Within hybrid DFT (HSE06), alpha-cristobalite GeO2 (space group #92) is found to have a lattice constant a of 5.097 Å, a lattice constant c of 7.215 Å, a density of 3.708 g/cm³, a mean distance to the nearest neighbour of 1.736 Å, a shortest distance from Ge to its first shell of neighbours of 1.736 Å and a longest distance from Ge to its first shell of neighbours of 1.738 Å. When GeO2 (P41212) is measured, a = 4.99, c = 7.06 Å (α-cristobalite type). When GeO2 (α, tetragonal, P42/mnm) is measured, the density is 6.239 g/cm³ (293 K).
Ta3Sb4 (space group #139) was studied in vdW-DF2, where its density of states within about 0.2 eV of the Fermi level equals 0.452 states/eV per atom.
Within DFT (r2SCAN), W3C2 (space group Cmcm) (remark: without LO-TO splitting) is found to have a highest zone-center phonon of 735 cm⁻¹.
Within DFT (LDA), IrTa (space group #221) is found to have a volume of 15.9 Å³ per atom. When IrTa (Pmma) is measured, the volume is 15.47 Å³/atom (diffraction).
Within SevenNet-l3i5 (machine-learned potential), PbKF3 (space group #221) is found to have a shear modulus (Hill average) of 16.23 GPa, a Young's modulus (Hill average) of 43.18 GPa, an elastic constant C11 of 91.83 GPa, an elastic constant C12 of 17.60 GPa, an elastic constant C44 of 8.62 GPa and a Poisson's ratio (Hill average) of 0.330.
Fe3As2O8 (space group P-1) was studied in DFT-PBEsol (remark: doubtful: two programs disagree under PBEsol), where its density of states within about 0.4 eV of the Fermi level equals 0.522 states/eV per atom.
Al3Cu3Pt (space group #160) was studied in PET-MAD-S 1.6 (machine-learned potential), where its elastic constant C44 equals 61.00 GPa, its Poisson's ratio (Hill average) equals 0.308, its longitudinal speed of sound in a polycrystal equals 4.909 km/s, its transverse speed of sound in a polycrystal equals 2.584 km/s and its elastic Debye temperature equals 358.2 K.
InAs (space group #187) was studied in HISS+SOC, where its volume equals 22.0 Å³ per atom. Experiment gives InAs (F-43m) a volume of 27.79 Å³/atom (diffraction).
Within DFT-PBEsol, In2AuCuPd6 (space group #2) (biaxially strained by -1.6% in the (001) plane) is found to have a volume of 15.1 Å³ per atom.
Within hybrid DFT (HSE06), Na2CuF4 (space group P21/c) is found to have a calculated band gap of 4.87 eV.
Ga2InSb3 (space group #44) (lattice fixed to that of InAl2Sb3) was studied in DFT (r2SCAN) (remark: doubtful: the gap is so narrow that the bands may be crossed or inverted), where its calculated smallest direct gap equals 0.079 eV.
Within RS-DDH, C4H5N3O2 (space group #1) (at 6 GPa) is found to have a calculated smallest direct gap of 3.922 eV.